DFT results

1. orthorhombic perovskite lanthanum scandate: optB88-vdW atomic volume 13.4 Å³ per atom; vs experiment: volume = 13.31 Å³/atom (diffraction)